Computed values

When the (11-20) surface of ScAlN2 (space group P3m1) (5.0 Å film) is calculated with DFT (PBEsol), the ionization potential (IP) is 4.3 eV.

We ran DFT (PBE) on ordered Hg₀.₅Zn₀.₅Te (space group P4̄m2, tetragonal) and found that its cell parameter a is 4.513 Å, its lattice parameter c is 6.444 Å, its D_calc is 6.593 g/cm^3, its nearest-neighbor distance averaged over all atoms is 2.734 Å and its mean interatomic distance between zinc and its 4 nearest neighbouring atoms is 2.693 Å.

We ran DFT (PBEsol) on a neutral gallium vacancy (V_Ga) in ordered Ga₀.₂₅Al₀.₇₅N (space group P4̄2m, tetragonal) (under -3% of biaxial strain in the (001) plane, 32-atom cell) and found that its average outward displacement of the defect's nearest neighbors is 0.123 Å and its largest host-atom relaxation distance is 0.125 Å.

We ran r2SCAN meta-GGA on a (0 1 0)-oriented surface of Ta₂O₅ (space group Pmmn, orthorhombic) (6.6 Å film) and found that its ionization potential (IP) is 5.9 eV.

When chalcopyrite BeSiAs₂ is calculated with r2SCAN meta-GGA, the cell parameter a is 5.338 Å and the lattice parameter c is 10.65 Å.

When a 2D sheet of 1T-VS₂ (1 layer) is calculated with PET-OMat-S (machine-learned potential) (remark: doubtful: it includes the strain energy of another functional's geometry), the ΔH_f is -0.9 eV per atom.

When a neutral cadmium vacancy (V_Cd) in ordered Cd₀.₅Zn₀.₅Te (space group P3m1, trigonal) (36-atom cell) is calculated with DFT (PBEsol), the computed largest energy gap near the Fermi level is 0.670 eV and the computed gap between the highest occupied and lowest unoccupied levels is 0.000 eV.

When a (0 1 0)-oriented surface of Ga₂AlP₂As (space group Cm, monoclinic) (3.9 Å film) is calculated with PBE0@PBE, the electron affinity is 3.1 eV.

We ran rVV10 on a neutral molybdenum-on-sulfur antisite (Mo_S) in ordered W₀.₅Mo₀.₅S₀.₅Se₁.₅ (space group Pmn2₁, orthorhombic) (24-atom cell) and found that its net spin magnetic moment per cell is 2 Bohr magnetons and its highest spin magnetic moment among all atomic sites is 1.371 Bohr magnetons.

We ran rev-vdW-DF2 on Mg3I5Cl (space group P31m) and found that its conduction-band effective mass is 0.26 m_e.

When the (100) surface of θ-Al2Cu (space group I4/mcm) (9.0 Å film) is calculated with DFT (PBEsol), the workfunction is 4.2 eV.

When a 2D sheet of Bi₂Te₂S (space group R3m, rhombohedral) (1 layer) is calculated with DFT-LDA, the computed band gap is 1.1 eV. As measured, bulk Bi2Te2S (R-3m) has a band gap of 0.22 eV (polycrystal, from the Seebeck coefficient against temperature).